DFT results

HSE06 run on tetragonal Ba2IrZnN in P4/mmm, uniaxial strain ε = +2% along [110] finished: calculated band gap = 0.0 eV
BEEF-vdW run on YInSe3 in Cm finished: calculated band gap = 0.5 eV
PBEsol+D3(BJ)+SOC run on tetragonal AgCuAl2Se4 in I-4 finished: calculated band gap = 0.9 eV
r2SCAN run on tetragonal Ag2CdSiTe4 in I-42m finished: calculated band gap = 0.6 eV
HSE06 run on hexagonal MgC2 in P6/mmm, lattice parameters set to MgB2 values finished: calculated band gap = 0.0 eV
HSE06 run on Ba2CaWO6 in C2/m, +2% uniaxial strain along [001], other dimensions held finished: calculated band gap = 4.3 eV [expt.: unstrained Ba2CaWO6 (I4/m): band gap = 3.6 eV (powder, diffuse reflectance)]
EV93 run on monoclinic PdP2 in C2/c finished: calculated band gap = 0.5 eV [expt.: band gap = 0.65 eV]
r2SCAN+D3(BJ) run on rhombohedral LaFAt2 in R3m finished: calculated band gap = 2.4 eV
HSE12 run on ε-FeSi in P213, +1% biaxial strain in the (001) plane (remark: doubtful: the k-points may have missed a band edge, or a crossing of bands) finished: calculated band gap = 2.0 eV [expt.: unstrained FeSi (cubic, P213): band gap = 0.06 eV (single crystal, electrical resistivity)]
mTASK run on rhombohedral Cd5SSeTe3 in R3m, +1.6% [0001] uniaxial strain, lateral dimensions fixed finished: calculated band gap = 1.5 eV
PBEsol run on cubic Hf3Sn in Pm-3m finished: calculated band gap = 0.0 eV
r2SCANh run on SiBr3 in R-3, at 1 GPa finished: calculated band gap = 5.3 eV
PBEsol run on monoclinic Rh4As4Se3S in Cm finished: calculated band gap = 0.0 eV
ωB97X run on LiMgGaO3 in Imm2, on the lattice of LiMgInO3 finished: calculated band gap = 9.1 eV
HSE06 run on orthorhombic V5Sn in Cmmm finished: calculated band gap = 0.0 eV
optB88-vdW run on InGaSeTe in P3m1, -1.5% biaxial strain in the (0001) plane, other dimensions held (remark: doubtful: the gap is so narrow that the bands may be crossed or inverted) finished: calculated band gap = 0.1 eV